Calculated properties

ScMn₃Pd₁₂ in P4/mmm
functional: MACE-MPA-0 (machine-learned potential)
volume: 15.6 Å³/atom

Ta₄Ir₅P₅ in I4̄, at 2 GPa
functional: GGA-PBEsol
volume: 17.5 Å³/atom

Sn3P4 in P-43m
functional: GGA-PBEsol
volume: 24.1 Å³/atom

Cu₂FeAl in Fm3̄m
functional: AM05
remark: not the ground state
volume: 12.1 Å³/atom

LaAu2Hg2 in I4/mmm
functional: GAM
volume: 27.3 Å³/atom

TiCo in Pnma
functional: r²SCAN
volume: 13.0 Å³/atom

BaTaP₂ in R3̄m
functional: GGA-PBEsol
volume: 21.5 Å³/atom

BaIrPtO6 in P312
functional: OFR2
volume: 15.2 Å³/atom

FeV2S4 in C2/m
functional: SevenNet-l3i5 (machine-learned potential)
volume: 14.5 Å³/atom

In₅P₂As₃ in I4̄m2, (110) biaxial strain, ε = -0.8%
functional: SOGGA11
volume: 27.7 Å³/atom

B19 MoRh
functional: r²SCAN
volume: 14.5 Å³/atom

hexagonal zinc telluride in P6₃mc, (112̄0) biaxial strain, ε = +1.5%
functional: PBEsol+D3
volume: 28.6 Å³/atom
lab value: unstrained ZnTe (P63mc): volume = 27.59 Å³/atom (diffraction)

Fe₅CoNi in Cm, (100) biaxial strain, ε = -1.5%
functional: GAM
volume: 11.8 Å³/atom

L10 NiPt in P4/mmm
functional: PET-OMat-S (machine-learned potential)
volume: 13.3 Å³/atom

Ga₂Al₂AsSb₃ in Fmm2
functional: BLYP
volume: 30.3 Å³/atom

CoSnBi in R3̄m
functional: r²SCAN+D3(BJ)
volume: 21.5 Å³/atom

WTiSn2Se8 in C2/m, -0.5% biaxial strain in the (001) plane
functional: GGA-PBEsol
volume: 24.5 Å³/atom

Fe₅PtPdNi in Amm2, (001) biaxial strain, ε = +1%
functional: EAM (force field)
volume: 12.2 Å³/atom

Hf₃Rh₂PdAl₃ in P6̄2m, (0001) biaxial strain, ε = -1%
functional: GGA-PBEsol
volume: 16.6 Å³/atom

La₃Ru₂Ge₃ in C2/m, (010) biaxial strain, ε = -2%
functional: GGA-PBEsol
volume: 21.9 Å³/atom

Ba₂TiSnO₆ in P4/mmm
functional: GGA-PBEsol
volume: 13.3 Å³/atom

chromium diphosphide (CrP₂) in P6̄m2
functional: vdW-DF3-opt1
volume: 14.2 Å³/atom

Hf2CoNi3Si4 in Cm
functional: GGA-PBEsol
volume: 13.2 Å³/atom

Ta₃Rh₃Cu₄ in P3m1
functional: GGA-PBEsol
volume: 14.2 Å³/atom

SnGe₃Se₃Te in Pm, (001) biaxial strain, ε = -1.2%
functional: rev-vdW-DF2
volume: 25.5 Å³/atom

vanadium (V) in Im3̄m, uniaxial [111] strain of +1.5%
functional: GGA-PBEsol
volume: 13.0 Å³/atom
lab value: unstrained V (Im-3m): volume = 13.88 Å³/atom (diffraction)

Cs₂NpI₆ in Fm3̄m
functional: HSE06
volume: 49.7 Å³/atom

Cs₄Rb₄ZnHgBi₄ in C2/m, at 0.5 GPa
functional: r²SCAN
volume: 51.9 Å³/atom

Ru₅CoNi in R3m
functional: GGA-PBEsol
volume: 12.7 Å³/atom

Mn3Pb in P63/mmc, at 2 GPa
functional: SevenNet-l3i5 (machine-learned potential)
volume: 14.7 Å³/atom

rubidium orthosilicate (Rb₄SiO₄) in P1̄, uniaxial [100] strain of -1%
functional: r²SCAN
volume: 20.0 Å³/atom

CsRbIrCl4Br2 in I-4m2
functional: PET-OMat-S (machine-learned potential)
volume: 32.5 Å³/atom